Computed values

[r2SCAN+rVV10] Zn3O5C (P1, #1): density = 5.10 g/cm³, energy above competing phases = 45 meV/atom, cohesive energy = 4.60 eV/atom
[DFT-r2SCAN] NdNiO2 (P4/mmm): bulk modulus = 169 GPa
[DFT-r2SCAN] strontium fluorotitanate (I4/m, #87): density = 2.68 g/cm³, energy above competing phases = 14 meV/atom, cohesive energy = 5.38 eV/atom
[r2SCANh] V2SiO4 (Fd-3m, #227): energy of formation = -2.8 eV per atom
[r2SCAN+rVV10] Sn2Sr (P-3m1, #164): density = 5.53 g/cm³, energy above competing phases = 8 meV/atom, cohesive energy = 3.58 eV/atom, states at Fermi level = 0.09 per eV per atom
[DFT-r2SCAN] MnMgB4 (Pbam, #55): energy of formation = -0.3 eV per atom
[DFT-r2SCAN] SmGdCrNiSi4 (Pmmn): shear modulus = 72 GPa, Young's modulus = 178 GPa
[an optimally tuned hybrid (PBE-based)] Cd4Ta2O9 (P-3c1): tuned share of exact exchange at short range = 23.2 %, spread of the Wannier function that it's tuned on = 1.55 Å²
[DFT-r2SCAN] In2IrCo3Ti2 (P4/nmm, #129): net moment = 0.1 μB per atom
[DFT-r2SCAN] Co4Mn3Ge (P4/mmm, #123): energy of formation = -0.2 eV per atom
[PBEsol+DMFT at 600 K with a fixed double counting] Pd7La3Ge4 (C2/m, #12): magnetic ions' share of the states at the poorer edge of the gap by DMFT, taken as 0 if there is no gap or a wide band sets it = 0.00 %
[DFT-r2SCAN] ZrO2 (Pca21), (100) surface (remark: perhaps lowered by a distortion): surface energy = 1.4 J/m² [observed: ZrO2 (monoclinic, P21/c): mean surface energy = 2.9 J/m² (surface enthalpy, hydrated surface, averaged over facets, calorimetry on nanoparticles)]
[r2SCAN+U] MoIrO6 (Pn-3, #201): volume = 13 Å³ per atom
[r2SCAN+DMFT at 600 K with a fixed double counting, paramagnetic] Cr2SmSi2 (I4/mmm, #139), double counting: fixed, bands: r2scan, kelvin: 600 (remark: 4f levels left out; 4f moments left out): paramagnet's gap by DMFT = 0.0 eV, instantaneous local moment by DMFT = 2.68 μB
[r2SCAN+rVV10] (10-1)-oriented BiMo2O10 surface (P21/m, #11): surface energy = 0.3 J/m²
[DFT-r2SCAN] ScNi4Si3 (Amm2): density = 6.02 g/cm³, energy above competing phases = 37 meV/atom, cohesive energy = 5.26 eV/atom, states at Fermi level = 0.46 per eV per atom
[DFT-r2SCAN] Rh4AsTe3 (Pmm2, #25): energy of formation = -0.3 eV per atom
[r2SCAN+rVV10] Rh2Mn2S5 (C2/m, #12): energy of formation = -0.8 eV per atom
[r2SCAN+rVV10] (210)-oriented CuAu-ordered In0.5Ga0.5Sb surface: surface energy = 0.7 J/m²
[r2SCAN+rVV10] Ge2SiS6 (Ccce, #68): energy of formation = -0.5 eV per atom
[PBEsol+DMFT at 600 K] Mo2O2BrCl5 (P21): magnetic ions' share of the states at the poorer edge of that gap = 64 %
[DFT-r2SCAN] Co10Ni5Pt4Ge (P4/mmm): bulk modulus = 211 GPa
[r2SCAN+U] NbNiYO5 (Pc, #7) (remark: the magnetic order is undecided): net moment = 0.2 μB per atom
[r2SCAN+rVV10] ScNiSe (Pnma, #62): volume = 15 Å³ per atom
[DFT-HSE06] h-BN (P63/mmc): calculated least direct gap = 6.02 eV [observed: BN (hexagonal (h-BN), P63/mmc): smallest direct gap = 6.4 eV (film, 300 K, photocurrent spectroscopy)]
[DFT-HSE06] MgSO3·5H2O (P1, #1): calculated band gap = 6.4 eV
[DFT-HSE06] TiVO3 (R3c): volume = 10 Å³ per atom
[DFT-r2SCAN] (011)-oriented TaAsTe surface (Immm, #71): work function = 4.9 eV
[DFT-r2SCAN] AgTaO3 (R-3c): bulk modulus = 183 GPa
[DFT-r2SCAN] AlThSi2 (P-6m2, #187): net moment = 0.0 μB per atom
[r2SCAN+U] MnSr4O6 (R-3c, #167): density = 5.24 g/cm³
[r2SCAN+U+rVV10] TaVI6 (P42/m): largest atomic moment = 2.58 μB, magnetisation = 0.08 T, lead of parallel spins over the best other order = 2.8 meV per magnetic atom